Formula; Space group; Case; measured; Theory; Remark; Result
La2HfN2S2; P-6m2; -; -; r²SCAN; -; calculated lowest direct bandgap 0.434 eV
orthorhombic Si₃ZrO₈; No. 65; -; -; GGA-PBEsol; -; calculated lowest direct bandgap 1.367 eV
6H-SiC; -; -; SiC (3C, F-43m): smallest direct gap 6.0 eV (298 K); HSE; -; calculated lowest direct bandgap 4.179 eV
orthorhombic ordered Ge₀.₀₆₂₅Si₀.₉₃₇₅; No. 38; -1.6% biaxial strain parallel to (010); -; PBE0@PBE; -; calculated lowest direct bandgap 1.481 eV
Bi2Sb2Se3Te3; Cm; -; -; DFT-LDA; doubtful: the gap is so narrow that the bands may be crossed or inverted; calculated lowest direct bandgap 0.135 eV
rutile FeF₂; No. 136; +1% uniaxial strain parallel to [001]; unstrained FeF2 (rutile, P42/mnm): ordered moment 3.93 μB (single crystal, for Fe, high-energy nonresonant magnetic x-ray diffraction); r²SCAN0; -; "calculated lowest direct bandgap 4.853 eV; largest atomic spin magnetic moment 3.762 μ_B"
monoclinic ordered BaSc₂Hf₀.₅Zr₀.₅O₆; No. 6; -; -; optB88-vdW; -; calculated lowest direct bandgap 3.527 eV
α-Ga2O3; R-3c; -0.5% biaxial strain in the (11-20) plane; unstrained Ga2O3 (α (corundum), R-3c): smallest direct gap 5.3 eV; HSE06@PBE; -; calculated lowest direct bandgap 4.206 eV
CuAu-ordered Ga₀.₅Al₀.₅N; No. 115; +1.5% [110]/[001] shear strain; -; HSE06@PBE; -; calculated lowest direct bandgap 4.160 eV
Ba2OBr2; Ibam; -; -; vdW-DF-cx; -; calculated lowest direct bandgap 3.510 eV
3R-GaSe; -; +2.4% biaxial strain parallel to (0001); unstrained GaSe (R3m): band gap 2.0 eV; r²SCAN; -; calculated lowest direct bandgap 0.857 eV
rhombohedral ordered Sc₀.₅In₀.₅N; No. 166; at 8 GPa; -; GGA-PBEsol; -; calculated lowest direct bandgap 2.631 eV
trigonal ordered Ga₀.₇₅Al₀.₂₅N; No. 156; +2% uniaxial strain parallel to [0001]; Ga0.75Al0.25N (alloy, P63mc): band gap 3.95 eV (film, 106 nm, 300 K, spectroscopic ellipsometry); GW (G₀W₀@PBE); -; calculated lowest direct bandgap 3.131 eV
SiBr4; P21/c; +1% biaxial strain in the (100) plane; -; HSE06@PBE; -; calculated lowest direct bandgap 5.439 eV
tetragonal CsPbBrCl₂; No. 123; -3% biaxial strain parallel to (100); unstrained CsPbBrCl2 (alloy, Pnma): band gap 2.88 eV; DFT-LDA; -; calculated lowest direct bandgap 0.949 eV
monoclinic MgSnO₂; No. 11; -1% uniaxial strain parallel to [010]; -; r²SCAN0; -; calculated lowest direct bandgap 3.966 eV
demicheleite-(I) (BiSI); -; +1.5% uniaxial strain parallel to [010]; unstrained BiSI (Pnma): smallest direct gap 1.63 eV (room-temperature photoluminescence peak); PBE+D3(BJ); -; calculated lowest direct bandgap 1.737 eV
Cu2InGaO4; P-3m1; +2.4% biaxial strain in the (0001) plane, other dimensions held; -; PBEsol+U; -; calculated lowest direct bandgap 1.248 eV
orthorhombic KScTi₂O₆; No. 38; -; -; HSE06+D3(BJ); -; calculated lowest direct bandgap 4.655 eV
In4S5Se; C2; +1% uniaxial strain along [100]; -; r²SCAN; -; calculated lowest direct bandgap 0.818 eV
hexagonal MoSeTe; No. 187; -; -; GW (G₀W₀@PBE); doubtful; calculated lowest direct bandgap 1.279 eV
tetragonal perovskite BaTiO₃; -; -1.5% biaxial strain parallel to (100); unstrained BaTiO3 (tetragonal, P4mm): smallest direct gap 3.05 eV (single crystal, 298 K, from k^2 extrapolation, optical absorption edge); GW (G₀W₀@LDA); -; calculated lowest direct bandgap 3.676 eV
SnSi3C4; P3m1; -; -; HSE06@PBE; -; calculated lowest direct bandgap 3.582 eV
tetragonal ordered BaHf₀.₅Zr₀.₅O₃; No. 123; -; -; GGA-PBEsol; -; calculated lowest direct bandgap 3.438 eV
rhombohedral ordered Mg₀.₂Zn₀.₈S; No. 160; ε_biax = +3% in the (0001) plane, all other strains zero; -; GGA-PBE; -; calculated lowest direct bandgap 1.872 eV
trigonal InAl₂P₃; No. 156; -3.6% biaxial strain parallel to (0001); -; WC; -; calculated lowest direct bandgap 1.600 eV
ε-FeSi; No. 198; -; smallest direct gap 0.07 eV (cubic FeSi (B20), single crystal, 7 K, spectroscopic ellipsometry); HSE; doubtful: the step to a band edge, which was taken from another method's bands, may not hold here; calculated lowest direct bandgap 1.452 eV
tetragonal Sr₂InTaO₆; No. 87; same cell size and shape as Sr₂GaTaO₆; unstrained Sr2InTaO6 (P21/c): band gap 3.84 eV (powder, diffuse reflectance); HSE06@PBE; -; calculated lowest direct bandgap 6.695 eV
trigonal SrBrI; No. 156; -; SrBrI (Pnma): optical gap 5.7 eV (78 K); PBE0@PBE; -; calculated lowest direct bandgap 5.819 eV
In2Y3Al3N8; Pm; -; -; GGA-PBE; -; calculated lowest direct bandgap 1.340 eV
rhombohedral In₇PAs₆; No. 146; -; -; r²SCAN+D3(BJ); -; calculated lowest direct bandgap 0.295 eV
pyrite-type CdS2; Pa-3; +2% uniaxial strain along [111]; -; optB88-vdW; -; calculated lowest direct bandgap 1.307 eV